First-principles data

clinopyroxene CaMgGe₂O₆ by r²SCAN → incompressibility 106 GPa
Ca₂RhCu₃ [R3̄m] by r²SCAN → incompressibility 90 GPa
ZnBeO₂ [I4̄2d] by perturbation theory (r2SCAN) → electronic dielectric constant supplied to AMSET 3.6
Ni₄Zn₃Si [P4/mmm] by phonons alone in PBEsol, at 300 K → 300 K mean free path of conduction electrons 15.3 nm
La₂InGe₂ [P4/mbm] by r2SCAN+rVV10 → calculated density 6.83 g/cc, energy above the lowest-energy combination of other phases -40 meV per atom, cohesion energy 4.73 eV atom⁻¹, DOS at the Fermi level 0.46 per eV per atom
Sc2N [Fd-3m] by r2SCAN, with independent particles → extinction coefficient k of the film at 365 nm 1.22, film refractive index at 365 nm 1.98
Sr₂Cu₁₅Zn₂ (011̄2) [R3̄m] by r²SCAN → surface formation energy 1.2 J m-2
Ti₂TcIn [P4/mmm] by anisotropic Eliashberg theory in r2SCAN → anisotropic Eliashberg T_c (r2SCAN, with any spin-orbit correction) 0.0 K
Sc₂MgSi₂ (1 0 0) [P4/mbm] by r²SCAN → WF 4.0 eV
ZnSnF₆ [R3̄], temperature: 300 by Boltzmann equation in PET-MAD, on a structure that the potential relaxed and DFT didn't → average lattice thermal conductivity at room temperature from the Boltzmann transport equation with a machine-learned potential 4.87 W m-1 K-1, largest eigenvalue of the κ_l tensor at room temperature (MLIP + BTE) 6.00 W m-1 K-1, smallest eigenvalue of κ_lat (ML potential, phonon BTE, T = 300 K) 4.31 W m-1 K-1, κ_L anisotropy (max/min) at room temperature from the phonon BTE with an ML potential 1.39, average lattice thermal conductivity without isotope scattering at room temperature from the Boltzmann transport equation with a machine-learned interatomic potential 4.90 W m-1 K-1, average fractional linewidth Γ/ω at room temperature from the phonon BTE with an ML potential 3.41 %
SrHfP2 [I-42d] by r²SCAN → magnetization M 0.0 μ_B/atom
CaMgSn₂As₄ [I4̄] by r2SCAN+rVV10 → lattice thermal conductivity along the a axis at room temperature from the Boltzmann transport equation with r2SCAN 1.86 W m-1 K-1, BTE-calculated b-direction phonon thermal conductivity κ_ph at room temperature in r2SCAN 1.86 W m-1 K-1, lattice thermal conductivity κ_L in the c direction at room temperature from the phonon BTE with the r2SCAN functional 1.42 W m-1 K-1, κ-weighted median phonon MFP (r2SCAN, BTE, 300 K) 7.8 nm, isotopically pure average lattice thermal conductivity at room temperature (r2SCAN, BTE) 1.72 W m-1 K-1, four-phonon scattering fraction for heat-carrying modes at room temperature from the Boltzmann transport equation with r2SCAN 12.4 %
YAsP₄ [P2₁/m] by r²SCAN → calculated density 3.77 g/cc, energy above the lowest-energy combination of other phases 15 meV per atom, cohesion energy 4.05 eV atom⁻¹
NaSbTe₂ [R3̄m] by an independent-particle absorption spectrum (r2SCAN, shifted to HSE06's gap) → computed absorption onset relative to the band gap 0.33 eV, birefringence (λ = 589 nm) 1.429, refractive index at 589 nm 5.17
RbTl2Sn2 [I4/mmm], (101) surface by r2SCAN+rVV10 → WF 2.9 eV
LiCa₃OsO₆ [R3̄c] by r²SCAN → average volume per atom 12 Å³ per atom; vs measured: volume = 12.17 Å³/atom (290 K, diffraction)
Tb(SH)S [P2₁/m] by r²SCAN → e-ph coupling parameter for 0.1 excess electrons per atom using the r²SCAN functional 0.80, logarithmic average phonon frequency ω_log at a doping of 0.1 electrons per atom in r2SCAN 12.5 meV, superconducting critical temperature T_c at an electron doping of 0.1 per atom (anisotropic theory, r2SCAN) 6.6 K, r2SCAN superconducting transition temperature at a doping of 0.1 electrons per atom 6.5 K
GaTiTaO₆ [P4₂nm] by r2SCANh, of the electrons alone, at long wavelengths → birefringence δ 0.134, real part of the refractive index 2.255
Na₂WO₄ [Fd3̄m] by derived from AMSET without the carriers' screening of phonons (r2SCAN's bands fitted to HSE06's, with spin-orbit coupling), and from the phonons' Boltzmann equation (r2SCAN+U) → peak n-type ZT at 600 K with the lattice thermal conductivity scaled from 300 K 0.0639
CuInTeS [I212121] by HSE06+D3 → computed bandgap energy 1.0 eV
BeSnP2 [I-42d], (101) surface by r²SCAN → surface formation energy 1.0 J m-2
In₂V₂O₇ [I4₁md] by HSE06, on the structure from r2SCAN+U → clamped-ion dielectric permittivity ε(∞) 5.91
Mg₂GeO₄ [Fd3̄m], temperature: 300, mass of: Ge, mass: 28.1 by Boltzmann equation in r2SCAN, with Ge's mass set to 28.1 → average lattice thermal conductivity at room temperature (BTE, r2SCAN) with the atomic mass of one element changed 42.43 W m-1 K-1, phonon thermal conductivity κ_ph in the highest-κ direction at room temperature, from the Boltzmann equation with r2SCAN and a modified mass for one element 42.43 W m-1 K-1, lowest directional κ_L at room temperature (r2SCAN, phonon BTE, mass of one element altered) 42.43 W m-1 K-1, r2SCAN-BTE phonon thermal conductivity anisotropy factor (highest/lowest direction) at room temperature after changing the atomic mass of one element 1.00, r2SCAN BTE isotope-pure κ_ph at room temperature, averaged over directions, with one element assigned a different mass 44.40 W m-1 K-1, average phonon linewidth-to-frequency ratio at room temperature from the r2SCAN Boltzmann transport equation with the mass of one element modified 0.71 %
ThCuPO [P4/nmm] by r2SCAN+rVV10 → average volume per atom 16 Å³ per atom